{"compound": "Al3Ni5", "space_group": "Cmmm", "method": "rVV10", "remark": "doubtful: it includes the strain energy of another functional's geometry", "E_f [eV/atom]": -0.5}
{"compound": "Ta2TiSi6", "space_group": "C222", "method": "PET-MAD-S 1.6 (machine-learned potential)", "E_f [eV/atom]": -0.5}
{"compound": "PdTa2Sb3", "space_group": "P-4m2", "method": "OFR2", "electronic DOS in a window of about ±0.2 eV centered on the Fermi energy [states/eV per atom]": 0.653}
{"compound": "monoclinic nickel diphosphide", "system": "+3% biaxial strain parallel to (010)", "method": "PET-OMat-S (machine-learned potential)", "remark": "without LO-TO splitting", "highest Γ-point phonon frequency [cm^-1]": 431}
{"compound": "ZnPb3Se4", "space_group": "P4/mmm", "method": "GFN1-xTB (tight binding)", "K_0 [GPa]": 78}
{"compound": "Zr3MgN", "space_group": "Pmmm", "system": "at p = 4 GPa", "method": "OFR2", "cell volume per atom [Å3/atom]": 18}
{"compound": "InZnPdBa", "space_group": "R3m", "method": "hybrid DFT (HSE06)", "electronic DOS in a window of about ±0.2 eV centered on the Fermi energy [states/eV per atom]": 0.467, "avg. Fermi velocity v_F [10⁵ m/s]": 5.554}
{"compound": "Ruddlesden-Popper barium orthostannate", "system": "uniaxial strain ε = -1% along [110]", "method": "r²SCANh+SOC", "computed bandgap energy [eV]": 4.3}
{"compound": "In2GeS", "space_group": "R-3m", "system": "on the lattice of In2SiS", "method": "r²SCAN+SOC", "electronic DOS in a window of about ±0.2 eV centered on the Fermi energy [states/eV per atom]": 0.376, "avg. Fermi velocity v_F [10⁵ m/s]": 8.299}
{"compound": "Ni3In", "space_group": "P63/mmc", "system": "+1.5% biaxial strain in the (11-20) plane", "method": "HISS", "remark": "doubtful: the cell isn't fully relaxed", "magnetic moment per atom [μB per atom]": 0.5}
{"compound": "GaAu2CdBa", "space_group": "I-4m2", "method": "DFT (PBEsol)", "intrinsic resistivity at 300 K [micro-ohm cm]": 33}
{"compound": "VIrCo", "space_group": "P63/mmc", "system": "+1.5% biaxial strain in the (0001) plane, other dimensions held", "method": "hybrid DFT (HSE06)", "electronic DOS in a window of about ±0.2 eV centered on the Fermi energy [states/eV per atom]": 0.446, "E_strained − E_unstrained [meV atom⁻¹]": 12.65, "average in-plane stress (σ_xx + σ_yy)/2 (tensile > 0) [GPa]": 10.89}
{"compound": "Ag2CaGeS4", "space_group": "I222", "method": "DFT (LDA)", "lowest ω_opt(Γ) (< 0 if imaginary) [cm^-1]": 47.30}
{"compound": "Sc2AsSe", "space_group": "P4/mmm", "method": "DFT (r2SCAN)", "second-order elastic constant C13 [GPa]": 29.57, "second-order elastic constant C33 [GPa]": 216.9, "second-order elastic constant C44 [GPa]": 46.55, "Poisson's ratio (Voigt–Reuss–Hill average)": 0.229, "polycrystalline longitudinal elastic wave velocity v_l [km/s]": 5.892, "transverse elastic wave velocity in the polycrystal [km/s]": 3.494}
{"compound": "Sr2Fe2OS2Cl2", "space_group": "I4/mmm", "system": "+1% uniaxial strain along [001]", "method": "optB86b-vdW", "magnetic moment per atom [μB per atom]": 0.9}
{"compound": "Co4Si", "space_group": "I4/m", "method": "DFT (PBEsol)", "K_0 [GPa]": 232}
{"compound": "CeMg2Si2-type Pd2BaAs2", "method": "PBEsol+SOC", "computed bandgap energy [eV]": 0.0, "measured": "band gap = 0 eV (a metal, no gap)"}
{"compound": "Au2SiSe3", "space_group": "Cc", "method": "DFT (PBEsol)", "lowest ω_opt(Γ) (< 0 if imaginary) [cm^-1]": 21.94}
{"compound": "Mn2BaPAs", "space_group": "I4mm", "method": "SevenNet-0 (machine-learned potential)", "isotropic shear modulus μ (Hill approximation) [GPa]": 30.35, "Young's modulus (Voigt–Reuss–Hill average) [GPa]": 77.53, "second-order elastic constant C11 [GPa]": 106.7, "second-order elastic constant C12 [GPa]": 27.54, "second-order elastic constant C13 [GPa]": 44.23, "second-order elastic constant C33 [GPa]": 78.24}
{"compound": "SnSr2BaC", "space_group": "P4/mmm", "method": "DFT (PBEsol)", "second-order elastic constant C33 [GPa]": 39.38, "second-order elastic constant C44 [GPa]": 25.05, "directionally averaged bare plasma frequency [eV]": 3.773, "ħω_p,ab [eV]": 2.236, "unscreened plasma frequency along c [eV]": 5.719, "direction-averaged ρλ [10⁻¹⁶ Ω m²]": 16.73}
{"compound": "KLiTa2O6", "space_group": "Fm-3m", "method": "BLYP", "remark": "doubtful", "harmonic mean of the directional hole effective masses [m_0]": 1.663}
{"compound": "Al2Zn4Mg", "space_group": "C2/m", "method": "DFT (r2SCAN)", "computed bandgap energy [eV]": 0.0}
{"compound": "ordered K0.5Li0.5CuBr2", "space_group": "I222", "system": "uniaxial strain ε = -1% along [010]", "method": "rev-vdW-DF2", "computed bandgap energy [eV]": 2.0}
{"compound": "ordered AlP0.25As0.75", "space_group": "P-4m2", "system": "+3% biaxial strain parallel to (001)", "method": "PBE0", "computed direct band gap [eV]": 2.599}